First-principles data

* TiRhCuAl [F-43m, No. 216]: r2SCAN+rVV10 volume per atom 13.7 Å³/atom
* CsAuCaTe2 [Cmme, No. 67]: DFT-PBEsol volume per atom 38.0 Å³/atom
* Sr2Ca2Zn2BiAs3 [Cm, No. 8]: r2SCAN+D3(BJ)-ATM volume per atom 26.1 Å³/atom
* La2Ag2ZnHgGa4 [C222, No. 21]: DFT (r2SCAN) volume per atom 21.0 Å³/atom
* MgZnCuInS4 [I-4, No. 82]: DFT-PBEsol volume per atom 20.8 Å³/atom
* ScRhZnCd3 [R3m]: DFT-PBEsol volume per atom 17.6 Å³/atom
* Li2TeSeO6F2 [Cm, No. 8]: rVV10 volume per atom 14.2 Å³/atom
* A15 V3Sb: AM05 volume per atom 14.6 Å³/atom [measured: volume 15.07 Å³/atom (diffraction)]
* GaAl2P2As [Imm2, No. 44]: DFT (r2SCAN) volume per atom 21.2 Å³/atom
* K2PdO2 [Cmc21, No. 36]: DFT-PBEsol volume per atom 16.3 Å³/atom
* BiAsSe [C2/m], at 2 GPa: BEEF-vdW volume per atom 27.9 Å³/atom
* CPb3 [P3m1, No. 156]: GAM volume per atom 29.7 Å³/atom
* In7PAs6 [R3m, No. 160], at 6 GPa: HISS+SOC volume per atom 25.4 Å³/atom
* rock salt niobium monocarbide [Fm-3m, No. 225], -1% biaxial strain in the (110) plane: hybrid DFT (HSE06) volume per atom 10.9 Å³/atom [measured: unstrained NbC (Fm-3m): volume 11.16 Å³/atom (diffraction)]
* Cd2GeO4 (cadmium orthogermanate) [C2/m, No. 12]: MACE-MPA-0+D3(BJ) (machine-learned potential) volume per atom 11.9 Å³/atom [measured: Cd2GeO4 (Pnma): volume 13.54 Å³/atom (diffraction)]
* CdInGaSe2Te2 [C2, No. 5], at 1 GPa: DFT (r2SCAN) volume per atom 30.5 Å³/atom